According to HSE06 hybrid DFT, CuGeO3 (P-1) has a calculated E_g of 3.86 eV. When CuGeO3 (Pmma) is measured, the optical gap is 3.5 eV (roughly, at an unstated temperature, from the absorption edge). At the r2SCAN meta-GGA level, AgAu7Ga3 (C2/m) shows an ε_2^inter(0.5 eV) of 112, an ε_2^inter(0.75 eV) of 65, an ε_2^inter(1 eV) of 49, an ε_2^inter(1.25 eV) of 38, an ε_2^inter(1.5 eV) of 30 and an ε_2^inter(2 eV) of 16.